First-principles data

Task: estimate the DFT-r2SCAN result for IrPt3Ni3 [R-3].
Answer: D(E) averaged from about 0.4 eV below to about 0.4 eV above E_F 1.139 states/eV per atom, near-E_F spin polarization -34.46 % and largest atomic spin magnetic moment 0.924 μB

Task: estimate the r²SCAN+SOC result for the (100) surface of BaIrPtGa2 [P4/nmm] (10.9 Å film).
Answer: surface energy γ 1.06 J m-2

Q: What does DFT-HSE06 give for the (11-20) surface of BaLaNi2As2 [P-3m1] (8.2 Å film)?
A: The theoretical bandgap energy is 0.00 eV.

Task: estimate the r²SCAN+rVV10 result for a (11-20)-oriented surface of Co₅Pd₃ [No. 160] (5.2 Å thick) (remark: doubtful: it includes the strain energy of another functional's geometry).
Answer: surface energy γ 2.20 J m-2

Q: What does rVV10 give for ZrSHBr [No. 160]?
A: The bulk elastic modulus is 46 GPa.

Task: estimate the DFT-r2SCAN result for a neutral missing arsenic atom (v_As) (site 3 of 6) in In₆GaAs₆Sb [No. 1] (relative to the pure elements, supercell of 28 atoms).
Answer: energy of formation 2.83 eV

When bulk LaSeF (P63/mmc) is measured, the band gap is 2.81 eV (powder, diffuse reflectance).
Task: estimate the DFT-r2SCAN result for a (11-20)-oriented surface of lanthanum fluoride selenide [No. 194] (6.3 Å thick).
Answer: theoretical bandgap energy 2.27 eV

Task: estimate the r²SCAN+SOC result for the (001) surface of NbRhAs2 [Pnma] (12.7 Å film).
Answer: work function φ 4.58 eV

Task: estimate the DFT-r2SCAN result for a neutral In-on-Ga antisite (site 3 of 6) in In2Ga6P3As5 [P1] (32-atom cell, from the pure elements).
Answer: energy of formation 0.35 eV

Q: What does DFT-r2SCAN give for a (010)-oriented surface of VCr₂ [No. 63] (12.2 Å thick)?
A: The surface energy γ is 3.26 J m-2.

Task: estimate the HISS result for PtAg3 [P-6m2].
Answer: D(E) averaged from about 0.4 eV below to about 0.4 eV above E_F 0.260 states/eV per atom

Q: What does LAK give for TaNbC [No. 26]?
A: The D(E) averaged from about 0.4 eV below to about 0.4 eV above E_F is 0.246 states/eV per atom.

Task: estimate the DFT-r2SCAN result for a (10-11)-oriented surface of Ag₇In₆ [No. 166] (9.6 Å thick).
Answer: surface energy γ 0.59 J m-2

Task: estimate the HSEsol result for a (110)-oriented surface of MgPtCuIn [No. 216] (9.0 Å thick) (remark: doubtful).
Answer: work function φ 4.16 eV

In the lab, Sr2FeO3 (phase not stated) shows an ordered moment of 3.1 μB (for Fe).
Task: estimate the DFT-HSE06 result for Sr2FeO3 [Immm].
Answer: largest atomic spin magnetic moment 3.647 μB

Q: What does DFT-r2SCAN give for a neutral missing silver atom (v_Ag) (site 1 of 3) in Ba₅Ag₃ [No. 69] (supercell size: 32 atoms)?
A: The D(E) averaged from about 0.4 eV below to about 0.4 eV above E_F is 1.011 states/eV per atom.